RuW2Ta2 [C2/m] was studied in r2SCAN+SOC, where its formation energy equals -0.08 eV per atom.
Ba2STe [R3m] was studied in PET-OMAD-S (machine-learned potential), where its average volume per atom equals 49.1 Å^3/atom.
SrPtGeSi2 [Fmm2] was studied in DFT-PBEsol, where its D(E) averaged from about 0.4 eV below to about 0.4 eV above E_F equals 0.300 states/eV per atom and its max. Γ phonon freq. (computed cell) equals 409.3 cm⁻¹.
Within DFT-PBEsol, WC-type TaAs is found to have a bulk elastic modulus of 189 GPa.
Within DFT-PBEsol, InPt4Ba [F-43m] is found to have a wavenumber of the lowest-lying optical phonon at the Brillouin zone centre (negative if imaginary) of 54.53 cm⁻¹.
Within DFT-PBEsol, AlGa3As2Sb2 [P3m1] (-1% biaxial strain parallel to (11-20)) is found to have an average volume per atom of 25.3 Å^3/atom.
MoTiZrN3 [P312] was studied in DFT-HSE06, where its average volume per atom equals 10.5 Å^3/atom.
Within DFT-r2SCAN, Zn3CdMgO5 [Imm2] is found to have a m_e* of 0.21 m0.
HfCrAs2 [P-3m1] was studied in WC, where its net spin moment equals 0.00 μ_B/atom.
PbCr2I6 [C2/m] was studied in rVV10, where its average volume per atom equals 36.4 Å^3/atom.
Within DFT-HSE06, B19 WIr [Pmma] (-2.25% biaxial strain in the (010) plane) is found to have a wavenumber of the lowest-lying optical phonon at the Brillouin zone centre (negative if imaginary) of 82.03 cm⁻¹.
Within DFT-r2SCAN, TiHfOS [P-3m1] is found to have a density of 8.588 g/cm3, a mean distance to the closest neighbouring atom of 2.308 Å, a lattice parameter a of 3.200 Å, a c-axis lattice parameter of 11.97 Å and a mean bond length between the O site and its 6 nearest neighbours of 2.240 Å.
Within DFT-r2SCAN, CdSn3Se4 [P4/mmm] is found to have an average volume per atom of 26.2 Å^3/atom.
Within r2SCAN+rVV10, IrFe3N [Pm-3m] is found to have a net spin moment of 1.88 μ_B/atom.
Within sX-LDA, Mg5Hg3S5Se3 [P3m1] is found to have a theoretical bandgap of 0.91 eV.
half-Heusler PtMgSb [F-43m] was studied in HSE12, where its theoretical bandgap equals 0.00 eV.
Within PBEsol+DMFT, SnRuSc2 [P4/mmm] is found to have a maximum long-time d-shell magnetic moment in the paramagnetic phase of 0.050 μ_B, a max. d-shell μ_inst of 1.456 μ_B and a QP mass enhancement of 1.042.
Within r2SCAN+D3(BJ), Ga2IClBr4 [P1] is found to have a density of 4.479 g/cm3, a mean distance to the closest neighbouring atom of 2.508 Å, a lattice parameter a of 6.354 Å, a lattice parameter b of 6.468 Å, a c-axis lattice parameter of 6.720 Å and a mean bond length between the Ga site and its 6 nearest neighbours of 2.552 Å.
Ru2AlSi2 [P-3m1] was studied in DFT-r2SCAN (remark: without LO-TO splitting), where its highest Γ-point phonon frequency equals 386 cm⁻¹.
Au5AgPtCd [Immm] was studied in DFT-r2SCAN, where its formation energy equals -0.08 eV per atom.
Within DFT-r2SCAN, V2LuYSe8 [I-4] (+0.75% biaxial strain parallel to (001)) is found to have a lattice parameter a of 6.439 Å, a c-axis lattice parameter of 14.42 Å, a density of 5.541 g/cm3, a mean distance to the closest neighbouring atom of 2.404 Å, a distance from vanadium to the closest atom in its first coordination shell of 2.295 Å and a maximum first-shell V–neighbour separation r_max of 2.300 Å.
Within DFT-PBEsol, Hf2O [P-3m1] is found to have an average volume per atom of 15.0 Å^3/atom.
Within r2SCAN+D3(BJ)+SOC, PdSn4 [Ccce] is found to have an average volume per atom of 23.6 Å^3/atom. Experimentally, PdSn4 (Ccce) has a volume of 23.55 Å³/atom (diffraction).
Within optB88-vdW, Au2Ag8InSn [Cm] is found to have a formation energy of -0.01 eV per atom.